Calculated properties

| compound | symmetry | system | expt. | theory | remark | result |
|---|---|---|---|---|---|---|
| rhombohedral Al1 O3 Sc1 | R3m, #160 | ε = +2% along [11-20], all other strain components zero | - | GGA-PBEsol | doubtful | electron effective mass 1.52 m_e |
| orthorhombic Ba1 O6 Pb1 Zr2 | Amm2, #38 | - | - | GGA-PBEsol | - | formation energy -2.98 eV/atom |
| h-BN | P63/mmc | -2.4% uniaxial strain along [1-100], other dimensions held | unstrained BN (hexagonal, P63/mmc): highest zone-centre phonon = 1370 cm⁻¹ (Lorentz oscillator parameters from literature infrared data) | rev-vdW-DF2 | without LO-TO splitting | highest zone-center phonon 1426 cm-1 |
| orthorhombic O4 Ta1 Y1 | Cmmm, #65 | P = 7.5 GPa | O4 Ta1 Y1 (C2/c) at ambient pressure: band gap = 5.0 eV (transmittance) | PBE0 | - | computed smallest direct gap 5.031 eV |
| tetragonal Pb2 S1 Se1 | P4/nmm, #129 | (001) plane strained biaxially by +1.5%, remaining dimensions unchanged | - | WC | - | hole mass (harmonic mean over directions) 0.129 m_e |
| trigonal C1 N2 Ti3 | P-3m1, #164 | (0001) plane strained biaxially by +0.5% | - | GGA-PBE | - | lattice constant a 3.039 Å; lattice constant c 7.384 Å; density 5.162 g/cm³; mean distance to the nearest neighbour 2.132 Å; shortest distance from C to its first shell of neighbours 2.137 Å; longest distance from C to its first shell of neighbours 2.137 Å |
| orthorhombic Al5 As6 In1 | Pmm2, #25 | - | - | GGA-PBEsol | - | computed band gap 1.16 eV |
| tetragonal Hf1 O6 Pb2 Sn1 | P4/mmm, #123 | - | - | DFT-LDA | - | formation energy -2.28 eV/atom |
| trigonal Mo1 N2 W1 | P-3m1, #164 | - | - | revTPSS | doubtful: it includes the strain energy of another functional's geometry | formation energy -0.34 eV/atom |
| trigonal C3 Ge3 Pb4 Zr2 | P3m1, #156 | - | - | GGA-PBE | - | volume 23.1 Å³/atom |
| orthorhombic Al2 As1 In1 Sb2 | Imm2, #44 | - | - | HSE06@PBE | - | computed smallest direct gap 1.400 eV |
| trigonal B2 Ga1 N2 P1 | P3m1, #156 | constrained to the AlB2N2P lattice | - | r²SCAN | - | computed smallest direct gap 1.164 eV |
| hexagonal Co1 Cu6 Pt1 | P-6m2, #187 | (0001) plane strained biaxially by +0.75% | - | GGA-PBE | - | strain normal to the (0001) plane -0.559 % |
| orthorhombic Ge2 Ir1 Ni1 | Pmn2_1, #31 | (001) plane strained biaxially by +1% | - | GGA-PBE | - | energy relative to the unstrained cell 2.170 meV/atom; mean in-plane stress, positive in tension 2.287 GPa |
| cubic As1 In4 N3 | P-43m, #215 | ε = +2.25% along [111], all other strain components zero | - | GGA-PBE | without LO-TO splitting | highest zone-center phonon 438 cm-1 |
| Mn2Co5Pt3 | P3m1 | - | - | PET-OMat-S (machine-learned potential) | - | formation energy 0.09 eV/atom |